In the lab, CaAlO(BO3) (Ccc2) shows a volume of 12.89 Å³/atom (diffraction).
Task: estimate the DFT (r2SCAN) result for CaAlO(BO₃) in P-6, no. 174.
Answer: volume 10.5 Å³/atom

Experiment gives Ta2C (P-3m1) a volume of 13.77 Å³/atom (293 K, diffraction).
Task: estimate the DFT (r2SCAN) result for α-Ta2C in P-3m1.
Answer: volume 13.8 Å³/atom

When KAuO2 (Pmmm) is measured, the volume is 15.75 Å³/atom (diffraction).
Q: What does r²SCAN+rVV10 give for KAuO₂ in Immm, no. 71?
A: The volume is 18.1 Å³/atom.

Task: estimate the DFT (PBE) result for CsKIBr in P3m1.
Answer: volume 61.9 Å³/atom

Task: estimate the DFT (r2SCAN) result for Lu2NbO5(OH) in P-1 (no spin).
Answer: volume 11.2 Å³/atom

Task: estimate the DFT (r2SCAN) result for LiV₂Se₄ in C2/m, no. 12.
Answer: volume 19.9 Å³/atom

Q: What does DFT (r2SCAN) give for Na₃ScO₃ in Pm-3m, no. 221?
A: The volume is 12.7 Å³/atom.

Measurements on Al(OH)3 (P21/c) find a volume of 7.39 Å³/atom (diffraction).
Q: What does r²SCAN+rVV10 give for Al(OH)₃ in Cm, no. 8?
A: The volume is 7.1 Å³/atom.

Q: What does r²SCAN+U give for Lu₂MnO₄ in Fd-3m, no. 227?
A: The volume is 13.9 Å³/atom.

Task: estimate the DFT (PBE) result for LaZnBiO in P4/nmm, no. 129.
Answer: volume 22.8 Å³/atom

Task: estimate the DFT (r2SCAN) result for KBe₂AlF₈ in C2/m, no. 12.
Answer: volume 12.9 Å³/atom

Task: estimate the DFT (r2SCAN) result for HfMo₄Sb₄ in I4/m, no. 87.
Answer: volume 20.3 Å³/atom

Task: estimate the DFT (PBE) result for ordered Ge₀.₁₂₅Si₀.₈₇₅ in I-42m, no. 121.
Answer: volume 20.8 Å³/atom

Q: What does DFT (r2SCAN) give for MnPt₁₅Al₄ in P4/mmm, no. 123?
A: The volume is 14.8 Å³/atom.

Q: What does r²SCAN+rVV10 give for KNaBiAs in P2₁/c, no. 14?
A: The volume is 31.6 Å³/atom.

Q: What does DFT (PBE) give for LiAsF6 in Fm-3m?
A: The volume is 14.2 Å³/atom.